Simulation summary

According to GGA-PBEsol, Al1 B1 Ga1 N3 (P3m1, #156) (under an applied pressure of 7.5 GPa) (remark: without LO-TO splitting) has a highest zone-center phonon frequency of 1106 cm⁻¹.

At the PET-MAD-S 1.6 (machine-learned potential) level, beta-tritin tetranitride (remark: without LO-TO splitting) shows a highest zone-center phonon frequency of 754 cm⁻¹.

At the SevenNet-l3i5 (machine-learned potential) level, Ge3 Sb4 (P31c, #159) (remark: without LO-TO splitting) shows a highest zone-center phonon frequency of 185 cm⁻¹.

At the PET-OMAD-S (machine-learned potential) level, AuCu2I3 (P3m1) (remark: without LO-TO splitting) shows a highest zone-center phonon frequency of 162 cm⁻¹.

At the MACE-MPA-0 (machine-learned potential) level, Al2 Hf1 Mg1 O6 (P4/mmm, #123) (remark: without LO-TO splitting) shows a highest zone-center phonon frequency of 841 cm⁻¹.

According to optB88-vdW, niobium monophosphide (I41md, #109) (under an applied pressure of 5 GPa) (remark: without LO-TO splitting) has a highest zone-center phonon frequency of 395 cm⁻¹. In experiments on NbP (non-centrosymmetric body-centred tetragonal (NbAs type), I41md) at ambient pressure, the highest zone-centre phonon is 389.2 cm⁻¹ (single crystal, 300 K, polarized micro-Raman).

According to r²SCAN, Zn2SeTe (R3m) (+1.5% biaxial strain in the (0001) plane) (remark: without LO-TO splitting) has a highest zone-center phonon frequency of 208 cm⁻¹.

At the SevenNet-l3i5 (machine-learned potential) level, B2 AlRu (Pm-3m, #221) ([111] axis strained by -3%, remaining dimensions unchanged) (remark: without LO-TO splitting) shows a highest zone-center phonon frequency of 302 cm⁻¹.

At the SevenNet-l3i5 (machine-learned potential) level, Al1 Na1 O4 Si1 (P63, #173) (remark: without LO-TO splitting) shows a highest zone-center phonon frequency of 1103 cm⁻¹.

At the MACE-MPA-0 (machine-learned potential) level, Hg1 Mn2 S3 (P3m1, #156) (remark: without LO-TO splitting) shows a highest zone-center phonon frequency of 276 cm⁻¹.

According to GGA-PBEsol, a sheet of WMoS4 (+3.2% uniaxial strain along a shortest lattice vector) (remark: without LO-TO splitting) has a highest zone-center phonon frequency of 454 cm⁻¹.

According to PET-OMat-S (machine-learned potential), Ru2 Si2 Y1 (I4/mmm, #139) (remark: without LO-TO splitting) has a highest zone-center phonon frequency of 391 cm⁻¹.

According to GGA-PBEsol, GeHf2N4 (R3m) (remark: without LO-TO splitting) has a highest zone-center phonon frequency of 828 cm⁻¹.

According to rVV10, ordered W0.5Mo0.5Te2 (P-6m2, #187) (uniaxially strained by -1.6% along [1-100]) (remark: without LO-TO splitting) has a highest zone-center phonon frequency of 272 cm⁻¹.

At the PET-MAD-S 1.6+D3(BJ) (machine-learned potential) level, Cd1 Cl2 Cs2 F2 (P4/mmm, #123) (remark: without LO-TO splitting) shows a highest zone-center phonon frequency of 252 cm⁻¹.

According to GGA-PBEsol, tetrataenite (NiFe) (uniaxially strained by +1% along [001]) (remark: without LO-TO splitting) has a highest zone-center phonon frequency of 295 cm⁻¹.